Pb3ZrSn2O9 in Pmm2, +1% biaxial strain in the (001) plane / PET-OMAD-S (machine-learned potential) / atomic volume: 14.1 A^3/atom
trigonal ordered HfS<sub>0.5</sub>Se<sub>1.5</sub> in No. 156 / DFT (LDA) / atomic volume: 22.6 A^3/atom
monoclinic ordered InSbS<sub>1.5</sub>Te<sub>1.5</sub> in No. 8 / PBE+D3(BJ) / atomic volume: 27.0 A^3/atom
RbBr2F in P4/mmm / PET-MAD-S 1.6 (machine-learned potential) / atomic volume: 29.9 A^3/atom
α-MoB, under biaxial strain of -3.6% in the (110) plane / DFT (LDA) / atomic volume: 9.5 A^3/atom [experiment: unstrained MoB (I41/amd): volume = 10.23 Å³/atom (diffraction)]
cubic lead tin titanium oxide (Pb<sub>2</sub>SnTiO<sub>6</sub>) in No. 225, under 3 GPa pressure / DFT-PBEsol / atomic volume: 12.6 A^3/atom
L10 PtZn in No. 123, under 3 GPa pressure / CHGNet 0.3.0 (machine-learned potential) (remark: doubtful: it relaxed to a cell whose proportions differ from the given one's by over 8%) / atomic volume: 14.5 A^3/atom [experiment: PtZn (P4/mmm) at ambient pressure: volume = 14.40 Å³/atom (diffraction)]
orthorhombic ordered Sn<sub>0.25</sub>Ge<sub>0.75</sub>O<sub>2</sub> in No. 47, under biaxial strain of +3% in the (001) plane / DFT-PBE / atomic volume: 11.1 A^3/atom
cubic hafnium nitride (HfN) in No. 216 / DFT-PBE / atomic volume: 14.6 A^3/atom [experiment: HfN (Fm-3m): volume = 11.53 Å³/atom (diffraction)]
orthorhombic cesium copper bromide (CsCu<sub>2</sub>Br<sub>3</sub>) in No. 63, under 3 GPa pressure / DFT (LDA) / atomic volume: 23.6 A^3/atom [experiment: CsCu2Br3 (Cmcm) at ambient pressure: volume = 29.52 Å³/atom (diffraction)]
trigonal ordered In<sub>0.25</sub>Ga<sub>0.75</sub>N in No. 156 / DFT-PBE / atomic volume: 12.9 A^3/atom
LaScTa2O8 in No. 8, uniaxially strained by -1.5% along [001] / SevenNet-0 (machine-learned potential) / atomic volume: 13.8 A^3/atom